- Sr2RuAlS6 (Fm-3m, cubic): LDA density of states within about 0.2 eV of the Fermi level 0.965 states/eV per atom
- B2 VRu (Pm-3m, cubic): RPA@PBEsol (remark: doubtful: it includes the strain energy of another functional's geometry) formation energy -0.29 eV per atom
- CsMg4SbAs2 (P4/mmm, tetragonal): r²SCAN (remark: doubtful) mean electron effective mass 0.24 electron masses
- Zn2Pt3 (R-3m, rhombohedral): PET-OMat-S (machine-learned potential) lowest optical phonon at the zone centre (negative if imaginary) 31.29 cm⁻¹
- RhGeS (P21/c, monoclinic): r²SCAN reflectance at 589 nm 44.49 %, refractive index at 589 nm 4.270, extinction coefficient at 589 nm 1.731, refractive index at 193 nm 1.522, extinction coefficient at 193 nm 2.126
- CIN (R3m, rhombohedral), at 2 GPa: r2SCAN+D3(BJ) mean electron effective mass 0.83 electron masses
- SrGa2AsPO7 (R3), on the lattice of CaGa2AsPO7: AM05 calculated band gap 3.67 eV
- MgZnAsH (R-3m): r2SCAN-L calculated band gap 1.08 eV
- Al6NAs5 (R3, rhombohedral): PBEsol formation energy -0.49 eV per atom
- antiperovskite La3InN, +4.5% biaxial strain in the (001) plane, other dimensions held: AM05 lowest optical phonon at the zone centre (negative if imaginary) 74.72 cm⁻¹
- moganite (SiO2), +3% uniaxial strain along [100]: HSE06 calculated smallest direct gap 7.848 eV [experiment: unstrained SiO2 (P42/mnm): optical gap = 8.75 eV (single crystal, 290 K, optical absorption threshold)]
- Y2Ga2Sn2N (I4/mmm, tetragonal): r²SCAN density of states within about 0.2 eV of the Fermi level 0.311 states/eV per atom
- CS2 (Cmce): HSE06+D3 density 1.428 g/cm³, mean distance to the nearest neighbour 1.542 Å, lattice constant a 6.642 Å, lattice constant b 5.571 Å, lattice constant c 9.572 Å, mean distance from the S site to its first shell of neighbours 1.542 Å [experiment: density = 1.554 g/cm³, a = 6.344, b = 5.524, c = 8.997 Å (single crystal, 143 K, single-crystal X-ray diffraction, on the paper's own axes)]
- BaIn2 (P6/mmm, hexagonal): PBEsol density 6.303 g/cm³, mean distance to the nearest neighbour 3.183 Å, lattice constant a 5.116 Å, mean distance from the Ba site to its 14 nearest neighbours 3.732 Å
- BaSrMg2Si2 (P4mm, tetragonal), -3.6% uniaxial strain along [100]: BEEF-vdW volume 26.7 Å³ per atom
- YMnC2 (Cmcm, orthorhombic), spins parallel: LDA net magnetic moment 0.36 μB per atom